rVV10 gives C2H4S2 (space group Pna21) an atomic volume of 13 A^3/atom.

MACE-MPA-0 (machine-learned potential) gives PtFe15 (space group Pm-3m) (+1% uniaxial strain along [001]) an atomic volume of 12 A^3/atom.

HSE06+D3 predicts that Kr (space group P63/mmc) has a calculated minimum direct band gap of 8.649 eV. In the lab, Kr (solid, Fm-3m) shows a band gap of 11.7 eV.

HLE16 predicts that C18H16O4S2 (space group P21/c) has a calculated minimum direct band gap of 2.861 eV.

HSE06 gives InAlSe2 (space group I-42d) (at 2 GPa) a unit cell dimension a of 7.199 angstrom, a unit-cell parameter c of 8.059 angstrom, a crystal density of 4.766 g/cm^3, an average nearest-neighbor distance ⟨dNN⟩ of 2.578 angstrom, a shortest center-to-vertex distance in the Al coordination polyhedron of 2.379 angstrom and a d_max from Al to its first coordination shell of 2.379 angstrom.

PBEsol gives the niobium zirconium tungsten carbide NbZrW2C4 (space group Imma) (Imma order with 62% unlike pairs) an enthalpy of formation of -0.3 eV/atom.

HSE06 gives MgLi3 (space group Pm-3m) a calculated band gap of 0.0 eV.

r²SCAN+rVV10 predicts that PbS (space group P63mc) has an average electron effective mass of 0.20 m_e. In the lab, PbS (Fm-3m) shows an electron mass of 0.1 m_e.

HSE06 gives the scandium bismuth sulfide ScBiS3 (space group R3c) (-1% biaxial strain in the (0001) plane) (remark: doubtful: two programs disagree under PBEsol) a hole effective mass mh* harmonically averaged over directions of 0.940 m_e.

r²SCAN gives Cu2HfTe3 (space group C2/m) (-3.6% uniaxial strain along [100]) an atomic volume of 25 A^3/atom. When unstrained Cu2HfTe3 (C2/m) is measured, the volume is 24.42 Å³/atom (diffraction).

PBEsol gives Pt2ZrTeSe5 (space group Cm) an atomic volume of 24 A^3/atom.

PBEsol predicts that CoPt2 (space group I4/mmm) (+1% biaxial strain in the (001) plane) (remark: doubtful) has a total energy per atom referenced to zero strain of 3.422 meV atom⁻¹.